CoGa4Ir3 (Im-3m); BEEF-vdW; formation energy -0.33 eV/atom
Au4Ge4La3Y (C2/m); BLYP (remark: doubtful: it includes the strain energy of another functional's geometry); formation energy -0.79 eV/atom
NaCl-type HgS; vdW-DF3-opt2 (remark: doubtful: it includes the strain energy of another functional's geometry); formation energy -0.12 eV/atom [measured: HgS (P3121): formation enthalpy -58.2 kJ/mol (298 K, red form)]
Cu2S4SnZn (Ama2); LAK (remark: doubtful: it includes the strain energy of another functional's geometry); formation energy -0.57 eV/atom [measured: Cu2S4SnZn (I-4): formation enthalpy -468 kJ/mol (at 298 K, by reaction calorimetry from simple sulphides)]
BeCuGaSe3 (Cc); TPSS (remark: doubtful: it includes the strain energy of another functional's geometry); formation energy -0.55 eV/atom
TiPdAu6 (C2/m); PET-OMAD-S (machine-learned potential); formation energy -0.23 eV/atom
GaPtSc2 (P4/mmm); MS-B86bl; formation energy -0.96 eV/atom
BaCaPCl (R3m); r²SCAN; formation energy -1.90 eV/atom